First-principles data

rVV10 gives Ca2PF in Pmmn (+1% biaxial strain in the (001) plane) a mean atomic volume of 22 Å³/atom. LDA gives YMoN₃ in Ama2, no. 40 a mean atomic volume of 14 Å³/atom. MS1 predicts that CsCaCl3 in P4/mbm has a mean atomic volume of 33 Å³/atom. HSE06 predicts that YCuSi in P-62m has a mean atomic volume of 18 Å³/atom. When YCuSi (P63/mmc) is measured, the volume is 18.49 Å³/atom (diffraction). r²SCAN gives Y₂GaCu₃O₆ in C2/m, no. 12 a mean atomic volume of 14 Å³/atom. GGA-PBEsol predicts that Ga₄P₃As in P3m1, no. 156 has a mean atomic volume of 21 Å³/atom. HSE06 predicts that NaLi₂Bi in Immm, no. 71 has a mean atomic volume of 21 Å³/atom. vdW-DF gives NaSi in P3m1 a mean atomic volume of 27 Å³/atom. In experiments on NaSi (C2/c), the volume is 24.23 Å³/atom (293 K, diffraction).